SG4 predicts that HfV2Ta6C6 (Immm, no. 71) has a computed electronic band gap of 0.0 eV.
r2SCAN meta-GGA gives Ba2PdNiSb2 (P-6m2) (-1.2% biaxial strain in the (0001) plane) an electronic DOS in a window of about ±0.2 eV centered on the Fermi energy of 0.642 states/eV per atom, a spin polarization near the Fermi level of -37.39 %, a max. atomic spin moment ms of 0.342 μ_B, a total energy per atom referenced to zero strain of 3.917 meV/atom and a ⟨σ∥⟩ (tension positive) of -1.738 GPa.
GGA-PBEsol predicts that NbVN2 (P-6m2, no. 187) has an electronic DOS in a window of about ±0.4 eV centered on the Fermi energy of 0.222 states/eV per atom and an energy difference ΔE with respect to the Imm2 ordered configuration of 17.77 meV/atom.
Experimentally, unstrained SiO2 (P42/mnm) has an optical gap of 8.75 eV (single crystal, 290 K, optical absorption threshold). DSH gives coesite (SiO2) (C2/c) (-1.6% biaxial strain in the (010) plane) a computed direct gap Eg,dir of 10.45 eV.
vdW-DF2 predicts that CaRuO4 (I41/amd) has a max. atomic spin moment ms of 0.971 μ_B.
HISS gives manganese germanium nitride (P6_3/mmc, no. 194) a mean atomic volume of 10 A^3/atom.
r2SCAN+rVV10 gives Cs2Ag2NiPdSe4 (Pmm2) a mean atomic volume of 27 A^3/atom.
In experiments on CdS (F-43m), the volume is 24.81 Å³/atom (diffraction). PET-OMAD-S+D3(BJ) (machine-learned potential) gives cadmium sulfide (P4_2/mnm, no. 136) a mean atomic volume of 25 A^3/atom.
r2SCAN+D3(BJ) predicts that ScAl3S4F4 (P3m1, no. 156) (lattice parameters set to Al3GaS4F4 values) has a bulk modulus of 40 GPa.
PBEsol+SOC predicts that Fe3CoMnNi (P4mm, no. 99) ((001)-plane biaxial strain: +1.6%) has an electronic DOS in a window of about ±0.2 eV centered on the Fermi energy of 1.345 states/eV per atom, a max. atomic spin moment ms of 2.715 μ_B and a maximum absolute m_orb over all atomic sites of 0.066 μ_B.
GGA-PBEsol gives ScGaInYN4 (Pm, no. 6) a polycrystalline transverse sound velocity of 2.879 km/s and a Debye temperature from elastic wave velocities of 394.6 K.
SevenNet-l3i5 (machine-learned potential) predicts that Y2NiZn (P4/mmm, no. 123) has a Voigt–Reuss–Hill shear modulus of 9.59 GPa, an E_VRH of 27.47 GPa, a single-crystal elastic constant C11 of 99.68 GPa, a single-crystal elastic constant C12 of 50.35 GPa, a single-crystal elastic constant C13 of 53.26 GPa and a single-crystal elastic constant C33 of 94.17 GPa.